Computed values

* tetragonal PdTe (space group #131): rev-vdW-DF2 mean atomic volume 28.2 A^3/atom [experiment: PdTe (P63/mmc): volume = 21.17 Å³/atom (diffraction)]
* tetragonal ordered TiMoGe0.5Si0.5 (space group #99), at the lattice parameters of Ti2V2GeSi: r2SCAN nearest-neighbor distance averaged over all atoms 2.519 Å, Mo-site bond length averaged over the 8 nearest neighbours 2.578 Å
* hexagonal close-packed Lu, +3% (11-20) biaxial strain: r2SCAN intrinsic resistivity at 300 K 61.6 μΩ·cm [experiment: unstrained Lu (hcp, P63/mmc): resistivity = 60 μΩ cm (298 K)]
* orthorhombic ZrGeO4 (space group #20): PBEsol conduction-band effective mass 0.80 m0
* BaMgOS (space group P63mc): PBEsol+U+D4 low-frequency dielectric constant 9.6
* Be2Zn3CdSe2Te4 (space group C2), +1% uniaxial strain along [100]: r2SCAN lowest optical phonon frequency at Γ (imaginary shown as negative) 46.78 cm^-1
* InGa4N2As3 (space group R3m): PBEsol (remark: without LO-TO splitting) highest optical phonon frequency at Γ 582 cm^-1
* orthorhombic Ba2PtAu (space group #38), under 1.5 GPa: HSE06 lowest optical phonon frequency at Γ (imaginary shown as negative) 52.31 cm^-1
* Hf3PtSe8 (space group P-3m1), -0.8% biaxial strain in the (0001) plane: HSEsol+SOC calculated min. direct gap 1.625 eV
* orthorhombic Ag2HgSiTe4 (space group #31): r²SCANh+SOC mean atomic volume 31.3 A^3/atom
* rhombohedral InSbGeSe4 (space group #160): B3LYP calculated E_gap 1.37 eV
* rhombohedral Mg3Nb2O8 (space group #166), at the lattice parameters of Mg3V2O8: r2SCAN (remark: without LO-TO splitting) highest optical phonon frequency at Γ 911 cm^-1
* cubic Pt6AgSb (space group #225): HSE06 VRH Poisson's ratio 0.390, longitudinal wave velocity of the polycrystalline aggregate 4.005 km/s, polycrystalline transverse sound velocity 1.699 km/s, Debye temperature derived from elastic moduli 227.3 K
* CaMg3As2N6 (space group P1): PBEsol (remark: without LO-TO splitting) highest optical phonon frequency at Γ 843 cm^-1
* orthorhombic CdSn2O5 (space group #63): PBEsol Debye temperature derived from elastic moduli 358.4 K
* rhombohedral Ni2Co3 (space group #166): LDA net magnetization 1.21 μB per atom [experiment: Co0.6Ni0.4 (alloy, Fm-3m): saturation moment per atom = 1.33 μB]